* Sr3Ho2O6 in R-3c: hybrid DFT (HSE06) E_form -3.1 eV per atom
* MnC6S in Amm2: r²SCAN+rVV10 V/N 13 A^3/atom
* hexagonal CaNi3Ge2 in #191: DFT (r2SCAN) E_form -0.4 eV per atom
* cubic YbZrF6 in #225: hybrid DFT (HSE06) calculated smallest direct gap 1.95 eV
* YBO3 in P212121: DFT (r2SCAN) V/N 10 A^3/atom; vs measured: YBO3 (Cmcm): volume 10.89 Å³/atom (diffraction)
* orthorhombic HfTi2O in #65: DFT (r2SCAN) bulk elastic modulus 161 GPa
* YbMgGa in P-62m: DFT (r2SCAN) magnetic moment per atom 0.0 μB per atom
* monoclinic Cu4Mn5F18 in #5: DFT (r2SCAN) magnetic moment per atom 0.2 μB per atom
* cubic Mg2NiSn in #216: DFT-PBE magnetic moment per atom 0.0 μB per atom
* triclinic K2S2O7 in #1: hybrid DFT (HSE06) calculated smallest direct gap 7.30 eV
* triclinic LiMoO3 in #2: DFT (r2SCAN) magnetic moment per atom 0.0 μB per atom
* triclinic LiBeBO3 in #2: an optimally tuned hybrid calculated VBM–CBM gap 10.3 eV
* Ni3Sn-type Sc3In: DFT (r2SCAN) bulk elastic modulus 68 GPa
* monoclinic LiBiO2 in #15: hybrid DFT (HSE06) V/N 19 A^3/atom; vs measured: LiBiO2 (Ibam): volume 14.51 Å³/atom (diffraction)
* tetragonal ScCo4P2 in #136: DFT (r2SCAN) V/N 12 A^3/atom
* monoclinic TlAuI2 in #12: hybrid DFT (HSE06) calculated VBM–CBM gap 3.1 eV
* tetragonal BeCN2 in #122: DFT (r2SCAN) density 2.16 g/cm^3, decomposition energy ΔEd (compound minus competing phases) 61 meV per atom, crystal binding energy relative to isolated atoms 5.78 eV per atom
* rhombohedral Li5Pt2H12 in #166: DFT-PBEsol V/N 9 A^3/atom
* fayalite (Fe2SiO4): r²SCAN+U saturation magnetic polarisation Js 0.00 T, energy by which FM order is favored over the best competing order -15 meV per magnetic atom
* triclinic K5Na7O6 in #1: hybrid DFT (HSE06) calculated VBM–CBM gap 3.1 eV
* hexagonal Tl3Ag2CuTe3 in #189: r²SCAN+rVV10 V/N 29 A^3/atom
* orthorhombic NdVO3 in #62: r²SCAN+U density 6.79 g/cm^3, decomposition energy ΔEd (compound minus competing phases) -109 meV per atom; vs measured: density 6.868 g/cm³ (perovskite, from unit-cell volume)
* BaZn2Al2 in I4/mmm: DFT (r2SCAN) modulus of rigidity (G) 38.6 GPa, elastic modulus (E) 93 GPa
* Rh3Tl4In2 in I4/mcm: DFT (r2SCAN) E_form -0.2 eV per atom